crystal & space group & case & functional & remark & result & lab value \\
\hline
3R-TaS2 & - & +2% biaxial strain in the (0001) plane & HSE06+D3(BJ) & - & atomic volume 18.8 Å3/atom & unstrained TaS2 (Fmm2): volume 35.06 Å³/atom (diffraction) \\
ScCuSnS3 & Cmc21 & - & DFT (LDA) & doubtful: it includes the strain energy of another functional's geometry & E_form -1.11 eV per atom & - \\